Calculated properties

According to r²SCAN+D3(BJ), the point defect I<sub>Te</sub> (6-fold site) in InSbSeTe<sub>2</sub> (R3m) (1 in every 14 substituted) has a lattice parameter a of 4.228 angstrom, a c of 29.48 angstrom, a mean dopant-site bond length (CN = 6) of 3.299 angstrom and a per-atom volume change ΔV/V<sub>0</sub> of 0.757 %. According to PBEsol, Al<sub>2</sub>GaP<sub>2</sub>As (P3m1) has a formation energy from the elements of -0.46 eV per atom. According to LDA, a neutral N vacancy in BN (Fmm2) (24-atom cell) (remark: doubtful) has a net spin magnetization integrated over the cell of 0.453 Bohr magnetons and a largest on-site spin moment of 0.115 Bohr magnetons. At the PBE+D3(BJ) level, the neutral point defect Sr<sub>i</sub> in SrBr<sub>2</sub> (Pnma) (24-atom cell, Br-rich growth conditions) (remark: doubtful: it includes the strain energy of another functional's geometry) shows a formation enthalpy of 8.65 eV. As measured, bulk BiSbSe2Te (alloy, R-3m) has a band gap of 0.16 eV (300 K, onset of infrared transmittance). At the r²SCAN+rVV10 level, a two-dimensional crystal of BiSbSe<sub>2</sub>Te (C2/m) (layer count 2) shows a calculated smallest valence-to-conduction band gap at the same k-point of 0.722 eV. At the PBE level, the (010) surface of CoNi2Al2 (Imm2) (3.5 Å film) shows an average nearest-neighbor distance ⟨d<sub>NN</sub>⟩ of 2.390 angstrom, a slab thickness between the outermost nuclei of 1.982 angstrom and a smallest interatomic separation of 2.375 angstrom. According to PBE, the (11-20) surface plane of ordered Rb<sub>0.5</sub>K<sub>0.5</sub>H (R-3m) (8.3 Å thick film) has a surface formation energy of 0.26 J/m2. At the PBE level, the neutral point defect As<sub>i</sub> in Ga<sub>3</sub>AlN<sub>2</sub>As<sub>2</sub> (P3m1) (32-atom simulation cell) shows an electronic DOS in a window of about ±0.4 eV centered on the Fermi energy of 0.177 states/eV per atom. At the PBEsol+D3 level, the (110) surface plane of fluorite-type Al<sub>2</sub>Cu (8.1 Å thick film) (remark: doubtful: it includes the strain energy of another functional's geometry) shows a surface formation energy of 1.78 J/m2. According to LDA, the point defect Al<sub>Zn</sub> in Cs<sub>3</sub>ZnBr<sub>5</sub> (I4/mcm) (1 in every 4 substituted) has a calculated largest energy gap near the Fermi level of 2.901 eV and a calculated energy of the lowest unoccupied state relative to the highest occupied state of 0.121 eV. At the PBE level, the (11-20) surface plane of TaWCO (P3m1) (7.6 Å thick film) shows an E<sub>vac</sub> − E<sub>F</sub> of 4.18 eV. At the HSE06@PBE level, a (111) film of Ag2O (about 8 Å thick) shows a calculated bandgap energy of 1.52 eV. According to LDA, a two-dimensional crystal of BiSbSeTe<sub>2</sub> (R3m) (layer count 3) (remark: doubtful) has an ionisation energy of 5.07 eV. According to PBEsol, LaLu<sub>5</sub>Sc<sub>2</sub>O<sub>12</sub> (Cm) (remark: doubtful) has an electron effective mass of 3.01 mₑ. At the AM05 level, the (010) surface of TaW (Cmmm) (13.8 Å film) shows an electronic DOS in a window of about ±0.2 eV centered on the Fermi energy of 0.859 states/eV per atom. According to r²SCAN+D3(BJ)-ATM, the neutral point defect Al<sub>Zr</sub> in D023 ZrAl<sub>3</sub> (I4/mmm) (40-atom cell, Al-rich growth conditions) has a formation enthalpy of 1.02 eV.